At the LDA level, L10 NiFe (P4/mmm) shows a net magnetic moment of 1.48 μB/atom. Measurements on Fe0.5Ni0.5 (alloy, Fm-3m) find a saturation moment per atom of 1.69 μB (experimental value quoted from Swartzendruber et al.).

According to EAM (force field), MoPt3 (R-3m) has a bulk modulus of 233 GPa.